Formula & Symmetry & Case & Method & Remark & Result & observed \\
\hline
Ti$_2$GaC MAX phase & P6$_3$/mmc, No. 194 & - & DFT (PBE) & - & electronic DOS in a window of about ±0.2 eV centered on the Fermi energy 0.344 states/eV per atom & - \\
CaCo2ZrO6 & R32 & at 4.5 GPa & MACE-MPA-0 (machine-learned potential) & - & volume 10.1 A^3/atom & - \\
indium telluride (InTe) & P6$_3$/mmc, No. 194 & - & rev-vdW-DF2 & - & volume 36.3 A^3/atom & InTe (Fm-3m): volume = 29.22 Å³/atom (diffraction) \\
hafnium zirconium vanadium nitride (Hf$_2$ZrVN$_4$) & Pmm2, No. 25 & lattice fixed to that of Hf$_2$ZrTiN$_4$ & DFT (PBE) & - & mean nearest-neighbour distance 2.199 Å; average distance from the V site to its 6 nearest neighbors 2.254 Å & - \\
ordered HfTa$_{1.5}$Nb$_{0.5}$C$_3$ & Pm, No. 6 & -2% isotropic strain within the (001) plane & r2SCAN meta-GGA & - & theoretical energy gap 0.00 eV & - \\
Zr2S3Se & P3m1 & - & DFT-LDA & doubtful: the gap is so narrow that the bands may be inverted & electron effective mass 0.52 m_e & - \\
InSb3Se2Te4 & - & sheet & DFT (PBE) & doubtful & conduction band minimum below the vacuum level 4.43 eV & - \\
cadmium tin oxide (CdSnO$_3$) & R32, No. 155 & - & vdW-DF-cx & doubtful: it includes the strain energy of another functional's geometry & E$_{form}$ -1.50 eV atom⁻¹ & - \\